{"compound": "Pb2TiSiO6", "space_group": "Fm-3m, No. 225", "method": "DFT-HSE06", "calculated energy gap [eV]": 2.83}
{"compound": "BAl5N5P", "space_group": "P3m1, No. 156", "system": "+2.4% strain along the [0001] axis, no transverse cell relaxation", "method": "DFT (LDA)", "remark": "doubtful", "CBM effective mass [mₑ]": 0.65}
{"compound": "ideal beta-cristobalite GeO2", "method": "PET-OMat-S+D3(BJ) (machine-learned potential)", "atomic volume [Å3/atom]": 21.1, "lab value": "GeO2 (P42/mnm): volume 9.26 Å³/atom (diffraction)"}
{"compound": "K2TaNbO6", "space_group": "P4mm, No. 99", "system": "-2% isotropic strain within the (001) plane", "method": "revPBE", "remark": "doubtful", "hole conductivity effective mass (directional harmonic mean) [mₑ]": 1.695}
{"compound": "β-BiI", "space_group": "C2/m, No. 12", "system": "uniaxial [100] strain of +1%", "method": "PBE+D3(BJ)", "maximum first-shell Bi–neighbour separation r_max [Å]": 3.127, "mean strain normal to the load axis [%]": -0.325}
{"compound": "BiSb3Se3Te3", "space_group": "R3m", "system": "+1.6% uniaxial strain along [100], other dimensions held", "method": "B3LYP", "calculated Eg^dir [eV]": 0.930}
{"compound": "BaGa2As2", "space_group": "P21/c, No. 14", "system": "-1.5% isotropic strain within the (010) plane", "method": "DFT-PBEsol", "calculated Eg^dir [eV]": 1.261}
{"compound": "K4CdP2", "space_group": "R-3m, No. 166", "system": "uniaxial [11-20] strain of +0.8%", "method": "DFT-PBEsol", "E(ε) − E(0) [meV per atom]": 0.179, "σ_uniaxial (tensile > 0) [GPa]": 0.204}
{"compound": "Ga2NP", "space_group": "P-6m2", "system": "on the lattice of Al2NP", "method": "PBE+D3(BJ)", "mean NN distance [Å]": 2.109, "average distance from the Ga site to its 3 nearest neighbors [Å]": 2.109}
{"compound": "Sc2SiO5", "space_group": "Cmc21", "method": "MACE-MPA-0 (machine-learned potential)", "frequency of the lowest Γ-point optical mode (negative values denote imaginary frequencies) [cm⁻¹]": 112.4}
{"compound": "Zr2N2O", "space_group": "I4/mmm, No. 139", "method": "SevenNet-0 (machine-learned potential)", "Hill-averaged shear modulus GH [GPa]": 27.46, "Young's modulus (Voigt–Reuss–Hill average) [GPa]": 77.02, "highest zone-center phonon frequency of the computed cell [cm⁻¹]": 755.2, "ν (Hill average)": 0.403, "polycrystalline longitudinal elastic wave velocity vl [km/s]": 6.396, "polycrystalline transverse sound velocity [km/s]": 2.583}
{"compound": "MoO2", "space_group": "Fm-3m, No. 225", "method": "r2SCAN+D3(BJ)", "E_form [eV per atom]": -2.04, "lab value": "MoO2 (P21/c): formation enthalpy -139.5 kcal/mol (298 K)"}
{"compound": "zinc-blende AlAs", "system": "+0.75% isotropic strain within the (001) plane", "method": "DFT-PBEsol", "atomic volume [Å3/atom]": 23.1, "lab value": "unstrained AlAs (F-43m): volume 22.67 Å³/atom (diffraction)"}
{"compound": "VCrCl6", "system": "two-dimensional crystal, uniaxial strain of -1% in the sheet plane, transverse to the shortest primitive vector", "method": "DFT-PBEsol", "maximum spin magnetic moment on a single atom [Bohr magnetons]": 2.858}
{"compound": "L10 FePt", "space_group": "P4/mmm, No. 123", "method": "DFT (LDA)", "lattice parameter a [Å]": 2.660, "c-axis lattice parameter [Å]": 3.691, "crystal density [g/cc]": 15.96, "mean NN distance [Å]": 2.635, "shortest Fe–X distance (X in the first shell) [Å]": 2.635, "maximum first-shell Fe–neighbour separation r_max [Å]": 2.660, "lab value": "a = 2.72, c = 3.72 Å (tetragonal, primitive tetragonal cell, X-ray powder diffraction); FePt (tetraferroplatinum, P4/mmm): density 15.07 g/cm³"}
{"compound": "Ba2ZrTiO6", "space_group": "Fm-3m, No. 225", "system": "pressure: 7.5 GPa", "method": "rigid-ion Morse (force field)", "atomic volume [Å3/atom]": 13.2}